Experiment gives K2MoO4 (C2/m) a static permittivity of 6.37 (at room temperature, by microwave dielectric resonance, on a polycrystal). According to HSE06, potassium molybdate (K2MoO4) in C2/m, #12 has a static dielectric constant κ of 8.8. According to r2SCAN, with HSE06's ε∞, the barium gadolinium oxide BaGd2O4 in Pnma, #62 has a static dielectric constant κ of 20.2. According to r2SCAN+U, with HSE06's ε∞, WO(PO4) in Pna2_1, #33 has a static dielectric constant κ of 11.6. According to r2SCANh, BaSc2(SO3)4 in P-1, #2 has a static dielectric constant κ of 11.7. Experimentally, Ca2Ta2O7 (monoclinic weberite polytype) has a static permittivity of 22.6 (ceramic, microwave frequency, corrected for porosity). According to r2SCAN, calcium pyrotantalate (Ca2Ta2O7) in Fd-3m, #227 has a static dielectric constant κ of 61.6. According to r2SCAN0, BaAl2O(BO3)2 in R32, #155 has a static dielectric constant κ of 5.6. At the r2SCANh level, NaErMo2O8 in I-4 shows a static dielectric constant κ of 12.1. At the r2SCANh level, the lanthanum aluminum oxide La3AlO6 in Cmc2_1, #36 shows a static dielectric constant κ of 16.6. According to r2SCANh, SnNb2O6 in C2/c has a static dielectric constant κ of 136.9. According to PBE0, the zinc hafnium oxide ZnHfO3 in R-3, #148 has a static dielectric constant κ of 19.6. Measurements on Ba2ZnWO6 (Fm-3m) find a static permittivity of 29.1 (ceramic, at 6.8 GHz, sintered at 1330 C). At the r2SCAN0 level, cubic double perovskite barium zinc tungstate shows a static dielectric constant κ of 30.5. According to r2SCAN, with HSE06's ε∞, gadolinium tungstate (Gd2W3O12) in Pbcn, #60 has a static dielectric constant κ of 6.3. At the r2SCANh level, Zn2SnGeP4 in I-4, #82 shows a static dielectric constant κ of 11.7. According to r2SCAN, with HSE06's ε∞, rubidium ozonide (RbO3) in P2_1/c, #14 has a static dielectric constant κ of 5.3. According to r2SCANh, the barium strontium molybdenum oxide Ba2SrMoO6 in P2_1/c, #14 has a static dielectric constant κ of 27.6. At the r2SCAN+rVV10 level, silicon disulfide (SiS2) in P2_1/c, #14 shows a static dielectric constant κ of 5.7.